Simulation summary

| Formula | Space group | System | Method | Remark | Result | experimental value |
|---|---|---|---|---|---|---|
| cubic CdHgNi₄O₈ | F4̄3m, No. 216 | - | DFT (LDA) | - | formation energy per atom -1.0 eV per atom | - |
| orthorhombic Al₃PAs₂ | Imm2, No. 44 | +2% strain along the [100] axis, no transverse cell relaxation | DFT-PBE | without LO-TO splitting | top zone-centre optical mode 401 cm^-1 | - |
| tetragonal Ba₃ZrTi₂O₉ | P4mm, No. 99 | - | DFT-PBE | - | calculated VBM–CBM gap 1.8 eV | - |
| tetragonal MgCu₄O₅ | I4̄m2, No. 119 | - | DFT-PBEsol | - | ρ_calc 5.311 g/cm^3; mean nearest-neighbour (NN) spacing 1.932 Å; lattice parameter along the a axis 3.243 Å; lattice parameter c 21.32 Å; mean Cu-site bond distance (CN = 4) 1.935 Å | - |
| cubic BiSi₃ | Im3̄m, No. 229 | (001) plane strained biaxially by +1% | DFT-PBEsol | - | atomic volume 21 Å3/atom | - |
| PtPdS₄ | - | atomically thin sheet, in-plane ε_xx = ε_yy = +1.5% | DFT (r2SCAN) | - | electron affinity (EA) 5.3 eV | - |
| rhombohedral MnNiSe₂ | R3̄m, No. 166 | - | optB88-vdW | doubtful | atomic volume 17 Å3/atom | - |
| orthorhombic ordered Si₀.₅Ge₀.₅ | Pmma, No. 51 | (010) plane strained biaxially by +3% | MACE-MPA-0 (machine-learned potential) | - | atomic volume 23 Å3/atom | - |
| trigonal Ge₂SbInTe₅ | P3m1, No. 156 | - | rVV10 | - | lattice parameter along the a axis 4.343 Å; lattice parameter c 17.11 Å; ρ_calc 6.062 g/cm^3; mean nearest-neighbour (NN) spacing 3.011 Å | Ge2SbInTe5 (trigonal, P-3m1): density = 6.4356 g/cm³ (X-ray density from lattice parameters) |
| rutile GeO2 | P42/mnm | - | DFT (LDA) | - | ρ_calc 6.295 g/cm^3; mean nearest-neighbour (NN) spacing 1.875 Å; lattice parameter along the a axis 4.384 Å; lattice parameter c 2.872 Å; min. NN distance for Ge 1.875 Å | density = 6.24 g/cm³ (tetragonal), a = 4.396 Å (298 K, X-ray powder diffraction) |
| monoclinic TaW₃Mo₂ | Cm, No. 8 | - | DFT (r2SCAN) | - | shortest center-to-vertex distance in the Mo coordination polyhedron 2.738 Å; distance from Mo to its farthest first-shell neighbor 2.773 Å | - |
| rhombohedral RuNi | R3̄m, No. 166 | - | DFT (LDA) | - | formation energy per atom 0.2 eV per atom | - |